Simulation summary

ZrSSe (P-3m1, trigonal) by optB88-vdW => computed smallest direct gap 0.740 eV
TiWGe (P-62m, hexagonal) by LDA (VWN) => density of states within about 0.2 eV of the Fermi energy 0.898 states/eV per atom
Ta<sub>5</sub>NbC<sub>6</sub> (Pmmm, orthorhombic), under biaxial strain of +1.5% in the (001) plane by PET-MAD-S 1.6 (machine-learned potential) => elastic strain energy 7.090 meV/atom, average in-plane stress (σ<sub>xx</sub> + σ<sub>yy</sub>)/2 (tensile > 0) 6.693 GPa
GaGe (F-43m, cubic) by optB86b-vdW => average volume per atom 24 Å3/atom
HfZr<sub>3</sub>O<sub>8</sub> (C2/c, monoclinic) by MACE-MPA-0 (machine-learned potential) => maximum zone-centre phonon frequency ω<sub>max</sub> of the modelled cell 682.6 cm⁻¹, ΔE relative to the P-4m2 configuration -0.696 meV/atom
barium zinc fluoride (Cmc2<sub>1</sub>, orthorhombic) by r2SCAN => E<sub>form</sub> -3.4 eV per atom
δ-molybdenum mononitride (P6<sub>3</sub>mc, hexagonal) by PBEsol => average volume per atom 10 Å3/atom; vs experiment: volume 10.01 Å³/atom (diffraction)
WGeSi (I4mm, tetragonal) by PBE => E<sub>form</sub> -0.1 eV per atom
Sn<sub>7</sub>GeO<sub>8</sub> (Cm, monoclinic) by vdW-DF-C09 (remark: doubtful: it relaxed to a cell whose proportions differ from the given one's by over 8%) => E<sub>form</sub> -1.4 eV per atom
Nd<sub>2</sub>ZnO<sub>4</sub> (I4/mmm, tetragonal) by SevenNet-0 (machine-learned potential) => frequency of the lowest Γ-point optical mode (negative values denote imaginary frequencies) 88.95 cm⁻¹
Pb<sub>2</sub>HfZrO<sub>6</sub> (I4/m, tetragonal) by PBE => volumetric mass density 9.065 g/cc, mean nearest-neighbour distance 2.209 Å, length of lattice vector a 5.834 Å, cell length c 8.398 Å, ⟨d<sub>NN</sub>⟩ (Zr site, 6-fold coordination) 2.112 Å
Ga2PAs (P3m1), +3% biaxial strain in the (0001) plane, other dimensions held by PBE0@PBE => computed band gap 1.8 eV; vs experiment: unstrained GaP0.5As0.5 (alloy, F-43m): band gap 2.05 eV
Pt<sub>3</sub>PdSi<sub>4</sub> (Pm, monoclinic), under biaxial strain of -2.4% in the (001) plane by PBE => maximum first-shell bond length around palladium 2.934 Å, ε<sub>⊥</sub> (normal to the (001) plane) 2.432 %
B2 cobalt aluminide (Pm-3m, cubic) by LDA => density of states within about 0.2 eV of the Fermi energy 0.413 states/eV per atom, Fermi-surface average of v<sub>F</sub> 2.968 10⁵ m/s
VF2 (P42/mnm), +1% biaxial strain in the (001) plane by LDA (remark: doubtful; without LO-TO splitting) => top zone-centre optical mode 477 cm⁻¹
NaMnP (P4/nmm, tetragonal) by PBE => density of states within about 0.2 eV of the Fermi energy 0.552 states/eV per atom, electron spin polarization in an energy window around E<sub>F</sub> -30.32 %, maximum local spin moment 1.527 μ_B; vs experiment: ordered moment 3.63 μB (for Mn, at 15 K, by neutron diffraction)